Simulation summary

ThP$_2$S$_6$ (space group P4$_2$/m, No. 84), O$_{\mathrm{i}}^{×}$ center, supercell size: 36 atoms, reference: pure elements / r2SCAN+D3(BJ)-ATM / defect formation energy: -2.01 eV
ULiBO$_5$ (space group P2$_1$/c, No. 14), V$_{\mathrm{O}}^{×}$ center (site 2 of 5), 32-atom simulation cell / GGA-PBEsol / total magnetic moment per cell: 2 μ_B
Ca$_3$As$_2$P (space group P-62m, No. 189), V$_{\mathrm{P}}^{×}$ center, supercell size: 36 atoms, reference: pure elements / r²SCAN / defect formation energy: 2.26 eV
HgBa2CuO4 (space group P4/mmm), Au substituting for Cu, 1 in 4 / PET-MAD-S 1.6 (machine-learned potential) / ΔE$_{sub}$: 1.86 eV
PuSb (space group Fm-3m), (110) surface, 10.9 Å film / GGA-PBEsol / electron work function: 3.68 eV
AlRuCoNb$_2$ (space group C2/c, No. 15) / GGA-PBEsol / ΔE$_f$: -0.22 eV/atom
stishovite (SiO2) (space group P42/mnm) / HSE / calculated E$_g$: 7.62 eV; vs observed: optical gap = 8.75 eV (single crystal, 290 K, optical absorption threshold)
RbCO2 (space group Pbam), (010) surface, 22.6 Å film / HSE / calculated E$_g$: 0.00 eV
Ta14AuS2 (space group R-3), Cl substituting for S, 1 in 4 / r²SCAN / ΔE$_{sub}$: 2.55 eV
BiPbO$_2$Cl (space group P2$_1$/m, No. 11) / r2SCAN+rVV10 / calculated maximum bandgap in the neighbourhood of the Fermi energy: 2.465 eV / calculated HOMO-LUMO gap: 2.465 eV; vs observed: BiPbO2Cl (alloy, I4/mmm): band gap = 2.4 eV (absorption edge in diffuse reflectance at ambient pressure)
rhombohedral AlBiO$_3$ (space group R3c, No. 161), Cu$_{\mathrm{Al}}$ center, substituted fraction x = 1/8 / HSE / calculated maximum bandgap in the neighbourhood of the Fermi energy: 2.118 eV / calculated HOMO-LUMO gap: 1.963 eV / total magnetic moment per cell: 2 μ_B / largest local spin magnetic moment μ$_{spin}$: 1.036 μ_B
GeSi$_3$C$_3$Sn (space group Pm, No. 6), As$_{\mathrm{Sn}}$ center, substituted fraction x = 1/4 / PBEsol+D3(BJ) / average DOS within approximately ±0.4 eV of the Fermi level: 0.085 states/eV per atom
(010) Al$_4$CuRu$_4$Nb surface (space group Amm2, No. 38), d$_{slab}$ = 4.2 Å / HSE / calculated E$_g$: 0.00 eV
MoCuAl4 (space group P4/mmm), W substituting for Mo, 1 in 4 / vdW-DF3-opt1 / ΔE$_{sub}$: 0.47 eV
PdAl (space group P213), Sn substituting for Pd, 1 in 32 / r²SCAN / average DOS within approximately ±0.4 eV of the Fermi level: 0.156 states/eV per atom
Zr4TaNb3N8 (space group Amm2) / HSE / average DOS within approximately ±0.4 eV of the Fermi level: 0.317 states/eV per atom
V$_4$MgO$_8$ (space group Pm, No. 6), v$_{\mathrm{O}}^{×}$ center (site 5 of 8), supercell size: 26 atoms, reference: pure elements / r²SCAN / defect formation energy: 5.51 eV
Ga$_2$BN$_3$ (space group Amm2, No. 38) / LDA (remark: doubtful: it includes the strain energy of another functional's geometry) / ΔE$_f$: -0.59 eV/atom
Ti2W2C3 (space group C2/m) / r²SCAN / ΔE$_f$: -0.63 eV/atom
AlGaMgSe$_2$Te$_2$ (space group P1, No. 1) / PET-OMat-S (machine-learned potential) / polycrystalline shear modulus in the Voigt-Reuss-Hill approximation: 16.62 GPa / VRH-averaged elastic modulus E: 41.79 GPa / ν$_H$: 0.257
body-centered cubic Nb, Mn$_{\mathrm{Nb}}$ center, substituted fraction x = 1/54 / GGA-PBEsol (remark: doubtful) / ΔE$_{sub}$: 0.02 eV
NiRh$_4$Hf$_3$ (space group P4/mmm, No. 123) / GGA-PBEsol / V/N: 15.6 Å^3/atom
Zn$_3$Ru$_6$VNb$_2$ (space group Immm, No. 71) / PET-OMAD-S (machine-learned potential) / ΔE$_f$: -0.24 eV/atom
InAu$_4$Ca$_5$ (space group P4/mmm, No. 123), Zn$_{\mathrm{Au}}$ center (site 2 of 2), substituted fraction x = 1/16 / r²SCAN / a: 3.617 Å / c lattice constant: 18.68 Å / average distance from the impurity site to the 8 nearest atoms: 3.149 Å / volume change per atom: 0.133 %